{"compound": "Lu2Pt", "space_group": "Pnma", "method": "DFT (r2SCAN)", "E_f [eV atom⁻¹]": -1.05}
{"compound": "LiLu2Os3", "space_group": "P63/mmc", "system": "NSP calculation", "method": "DFT (r2SCAN)", "B0 [GPa]": 165}
{"compound": "K2CuFeCl6", "space_group": "P4/mnc", "method": "r²SCAN+rVV10", "crystal density [g/cm³]": 3.02, "energy above the lowest-energy combination of other phases [meV atom⁻¹]": -7, "atomization energy per atom [eV atom⁻¹]": 3.43}
{"compound": "LiScSiO4", "space_group": "Cmcm", "experiment": "LiScSiO4 (Pnma): volume = 10.70 Å³/atom (diffraction)", "method": "DFT (r2SCAN)", "volume [Å³ per atom]": 10.4}